When ordered Sn0.5Ge0.5 (space group R-3m) is calculated with DFT-PBE, the cell length a is 4.387 Å, the c-axis length is 21.85 Å, the density ρ is 5.236 g/cm^3 and the average nearest-neighbor distance ⟨dNN⟩ is 2.661 Å.

When SnMoS3Se (space group P3m1) (at 1.5 GPa) is calculated with rVV10, the cell length a is 3.558 Å, the c-axis length is 11.60 Å, the density ρ is 5.088 g/cm^3, the average nearest-neighbor distance ⟨dNN⟩ is 2.551 Å, the min. S–1NN distance is 2.495 Å and the distance from S to its farthest first-shell neighbor is 2.571 Å.

When W2MoReS8 (space group P3m1) is calculated with r2SCAN+D3(BJ), the cell length a is 3.177 Å, the c-axis length is 24.56 Å, the density ρ is 7.009 g/cm^3, the average nearest-neighbor distance ⟨dNN⟩ is 2.399 Å, the min. W–1NN distance is 2.406 Å and the distance from W to its farthest first-shell neighbor is 2.407 Å.

We ran DFT-PBEsol on Ga2AlP3 (space group Cc) and found that its cell length a is 6.673 Å, its b is 11.56 Å, its c-axis length is 6.673 Å, its density ρ is 3.550 g/cm^3, its average nearest-neighbor distance ⟨dNN⟩ is 2.357 Å and its angle β between the conventional lattice vectors a and c is 109.5 degrees.

When Lu4Se3S (space group Pm-3m) is calculated with DFT-PBE, the cell length a is 5.578 Å, the density ρ is 9.269 g/cm^3 and the average nearest-neighbor distance ⟨dNN⟩ is 2.789 Å.

We ran PBE+D3(BJ) on CuBiAsCl (space group R3m) (at 4 GPa) and found that its cell length a is 3.782 Å, its c-axis length is 23.56 Å, its density ρ is 6.535 g/cm^3, its average nearest-neighbor distance ⟨dNN⟩ is 2.405 Å, its min. As–1NN distance is 2.308 Å and its distance from As to its farthest first-shell neighbor is 2.308 Å.

When LaScAl2O6 (space group R32) is calculated with DFT-PBE, the cell length a is 5.296 Å, the c-axis length is 13.00 Å, the density ρ is 5.267 g/cm^3 and the average nearest-neighbor distance ⟨dNN⟩ is 1.977 Å.

We ran DFT-PBE on BaNiSnTe4 (space group I-4) and found that its cell length a is 9.099 Å, its c-axis length is 5.443 Å, its density ρ is 6.082 g/cm^3, its average nearest-neighbor distance ⟨dNN⟩ is 2.757 Å, its min. Ni–1NN distance is 2.568 Å and its distance from Ni to its farthest first-shell neighbor is 2.721 Å.

When ordered WSe1.25Te0.75 (space group P3m1) is calculated with PBE+D3(BJ), the cell length a is 3.360 Å, the c-axis length is 26.27 Å, the density ρ is 9.782 g/cm^3, the average nearest-neighbor distance ⟨dNN⟩ is 2.587 Å, the min. Se–1NN distance is 2.542 Å and the distance from Se to its farthest first-shell neighbor is 2.553 Å.

We ran DFT-PBEsol on InGa2N3 (space group Cm) ((001) biaxial strain, ε = +3%) and found that its cell length a is 17.71 Å, its b is 3.389 Å, its c-axis length is 5.284 Å, its density ρ is 6.206 g/cm^3, its average nearest-neighbor distance ⟨dNN⟩ is 1.991 Å and its min. N–1NN distance is 1.924 Å.

We ran DFT-r2SCAN on ordered Cd0.5Zn0.5S (space group Ima2) ((100) biaxial strain, ε = -1.5%) and found that its cell length a is 8.079 Å, its b is 7.884 Å, its c-axis length is 11.07 Å, its density ρ is 4.560 g/cm^3, its average nearest-neighbor distance ⟨dNN⟩ is 2.372 Å and its min. S–1NN distance is 2.299 Å.

When GaB2N2P (space group P3m1) (at 4 GPa) is calculated with DFT-PBEsol, the cell length a is 2.985 Å, the c-axis length is 7.385 Å, the density ρ is 4.380 g/cm^3, the average nearest-neighbor distance ⟨dNN⟩ is 1.738 Å, the min. N–1NN distance is 1.552 Å and the distance from N to its farthest first-shell neighbor is 1.944 Å.

We ran DFT-r2SCAN on TaVMoO8 (space group Cm) (at 5 GPa) and found that its cell length a is 19.80 Å, its b is 3.713 Å, its c-axis length is 3.876 Å, its density ρ is 5.313 g/cm^3, its average nearest-neighbor distance ⟨dNN⟩ is 1.785 Å and its min. O–1NN distance is 1.609 Å.

When ordered Cd0.5Zn0.5O (space group P3m1) is calculated with DFT-PBEsol, the cell length a is 3.373 Å, the c-axis length is 5.630 Å, the density ρ is 6.279 g/cm^3 and the average nearest-neighbor distance ⟨dNN⟩ is 2.015 Å.

We ran PBE+U on Gd3Si2S8Br (space group C2/c) and found that its cell length a is 15.84 Å, its b is 7.578 Å, its c-axis length is 10.84 Å and its angle β between the conventional lattice vectors a and c is 100.4 degrees. As measured, it has a = 15.565, b = 7.508, c = 10.745 Å (crystal structure determination, on the paper's own axes).

When Mo3ReS4Te4 (space group Pm) ((001) biaxial strain, ε = +1.6%) is calculated with r2SCAN+D3(BJ), the cell length a is 6.045 Å, the b is 3.339 Å, the c-axis length is 12.91 Å, the density ρ is 7.103 g/cm^3, the average nearest-neighbor distance ⟨dNN⟩ is 2.527 Å and the min. Re–1NN distance is 2.436 Å.